PBEsol predicts that Fe5Ni2Pt3 [P4/mmm, no. 123] (-3% biaxial strain parallel to (100)) (remark: doubtful) has a total energy per atom referenced to zero strain of 33.60 meV per atom. MS2 predicts that an atomically thin sheet of GaTe (at the lattice parameters of GaSe) has a calculated energy band gap of 0.94 eV. HSE06@PBE predicts that Cl2F2PbSn [P4mm, no. 99] has a calculated energy band gap of 3.53 eV. PBEsol gives NV2 [P-31m, no. 162] (at the lattice parameters of Ta2N) an average distance from each atom to its closest neighbor of 2.118 Å and an average distance from the V site to its 3 nearest neighbors of 2.127 Å. PBEsol predicts that KLaO6Ru2 [Amm2, no. 38] (+3.6% biaxial strain parallel to (001)) has a lowest optical phonon frequency at Γ (imaginary shown as negative) of 97.56 cm⁻¹. SevenNet-0 (machine-learned potential) gives AuF4Sc [R-3m, no. 166] a formation energy of -2.58 eV per atom. optB88-vdW gives Ag3PS3 [R3c, no. 161] a calculated direct band gap of 1.727 eV. WC predicts that TiSiGeNbO8 [I-4m2] has a calculated energy band gap of 0.00 eV. GW (G₀W₀@PBE) predicts that F6HfLi2 [P-31m, no. 162] has a calculated energy band gap of 11.66 eV. GFN1-xTB (tight binding) predicts that ordered Sn0.5Ge0.5 [P63/mmc, no. 194] (remark: doubtful: it relaxed to a cell whose proportions differ from the given one's by over 8%) has a modulus of rigidity (Hill average) of 35.21 GPa, a Hill Young's modulus EH of 94.36 GPa, an E − E(P3m1) of -198.6 meV per atom, a Poisson's ratio from the Hill-averaged bulk and shear moduli of 0.340, a polycrystalline longitudinal elastic wave velocity vl of 4.421 km/s and a vt (polycrystal) of 2.177 km/s. r2SCAN gives OTaTe [Pmn21, no. 31] (remark: doubtful: it includes the strain energy of another functional's geometry) a formation energy of -1.29 eV per atom. PBE gives TiSnPt2S8 [C2/m] (+3.6% biaxial strain in the (001) plane, other dimensions held) a direction-averaged hole mass mh (harmonic mean) of 0.796 mₑ, a total energy per atom referenced to zero strain of 16.37 meV per atom and a mean in-plane stress σ∥ (positive = tensile) of 3.278 GPa. PBEsol gives Al4AsP2Sb [Pmm2, no. 25] (pressure: 2 GPa) a calculated direct band gap of 0.593 eV. GW (G₀W₀@PBE) predicts that Sr3O2Se [P-3m1] has a calculated direct band gap of 3.203 eV. PBE predicts that Ga2AlPAs2 [Imm2] (-0.5% biaxial strain in the (001) plane) (remark: without LO-TO splitting) has a top zone-centre optical mode of 406 cm⁻¹. PBEsol gives NiAs-type BaO [P63/mmc] a lowest optical phonon frequency at Γ (imaginary shown as negative) of 81.78 cm⁻¹, a ⟨ε∞⟩ of 4.663, a n_avg (long-wavelength limit, mean over directions) of 2.159 and an optical birefringence (extraordinary minus ordinary) of 0.060. Experiment gives BaO (Fm-3m) an electronic permittivity of 3.9 (square of refractive index) and a refractive index of 1.98 (at 589 nm, made by fusion). PBEsol gives GaIn2Te3 [Immm, no. 71] (remark: doubtful: it includes the strain energy of another functional's geometry) a formation energy of -0.25 eV per atom. PBEsol predicts that B6P [R-3m] (-1% biaxial strain in the (10-10) plane) has a calculated energy band gap of 2.34 eV. In the lab, unstrained B6P (R-3m) shows a band gap of 3.35 eV. PBE+D3(BJ)-ATM gives hcp Al [P63/mmc] (started as hcp) a stiffness matrix element C13 of 58.11 GPa, a stiffness matrix element C33 of 129.5 GPa, a stiffness matrix element C44 of 16.02 GPa, an E − E(P63/mmc) of 19.29 meV per atom, a Poisson's ratio from the Hill-averaged bulk and shear moduli of 0.362 and a polycrystalline longitudinal elastic wave velocity vl of 6.441 km/s. Measurements on Al (Fm-3m) find a Poisson's ratio of 0.347 (isotropic-solid value) and a longitudinal speed of sound of 6.42 km/s (approximate). PBEsol predicts that NiAs-type MoN has an electronic density of states near the Fermi level (within about 0.2 eV) of 0.455 states/eV per atom and an average vF of 7.092 10⁵ m/s. EAM (force field) predicts that CoCu9Pt2 [P4/mmm, no. 123] has a lowest optical phonon frequency at Γ (imaginary shown as negative) of 71.74 cm⁻¹. PBE gives tetragonal perovskite O3PbTi (uniaxial strain ε = -3% along [100]) a volume of 14.1 Å^3/atom. As measured, unstrained O3PbTi (P4mm) has a volume of 12.62 Å³/atom (298 K, diffraction). PBEsol predicts that rock-salt PbS has a Poisson's ratio from the Hill-averaged bulk and shear moduli of 0.266, a polycrystalline longitudinal elastic wave velocity vl of 3.669 km/s, a vt (polycrystal) of 2.070 km/s and a θD^el of 232.5 K. In the lab, it shows a Poisson's ratio of 0.28 (galena, isotropic mean value for mineral), a longitudinal speed of sound of 3460 m/s (NaCl type), a transverse speed of sound of 1.84 km/s (cubic, 298 K) and a Debye temperature of 229 K (rock salt, 300 K). PW91 gives ordered Mg0.5Zn0.5O [C2/m, no. 12] (remark: doubtful: it includes the strain energy of another functional's geometry) a ΔE vs. Cmmm order of -2.494 meV per atom. MACE-MPA-0 (machine-learned potential) gives ordered GaP0.5Sb0.5 [P-4m2, no. 115] a stiffness matrix element C44 of 46.28 GPa, a Poisson's ratio from the Hill-averaged bulk and shear moduli of 0.274, an empirically predicted hardness HV of 4.860 GPa, a polycrystalline longitudinal elastic wave velocity vl of 4.609 km/s, a vt (polycrystal) of 2.574 km/s and a θD^el of 291.9 K. PBEsol predicts that tetragonal ClOY (-1.5% biaxial strain parallel to (001)) has a lowest optical phonon frequency at Γ (imaginary shown as negative) of 110.4 cm⁻¹, a ⟨ε∞⟩ of 4.420, a n_avg (long-wavelength limit, mean over directions) of 2.102 and an optical birefringence (extraordinary minus ordinary) of -0.062. r2SCAN predicts that Ca3Ga [Fm-3m, no. 225] has a volume of 30.4 Å^3/atom. r2SCAN gives CuTh2 [I4/mcm, no. 140] a lowest optical phonon frequency at Γ (imaginary shown as negative) of 27.54 cm⁻¹. GFN1-xTB (tight binding) predicts that AsGa6P5 [R3, no. 146] has a stiffness matrix element C44 of 30.76 GPa. HSE06 predicts that beta-ClCu has a calculated energy band gap of 1.65 eV. In the lab, ClCu (phase not stated) shows a band gap of 3.4 eV (4.2 K, direct). PBEsol predicts that Fe2Se4Zn [Fd-3m, no. 227] (FM state) (remark: doubtful: it includes the strain energy of another functional's geometry) has a formation energy of -0.31 eV per atom. mBJ predicts that K2O3Si [C2/c, no. 15] (at the lattice parameters of K2CO3) (remark: doubtful) has a direction-averaged hole mass mh (harmonic mean) of 3.810 mₑ.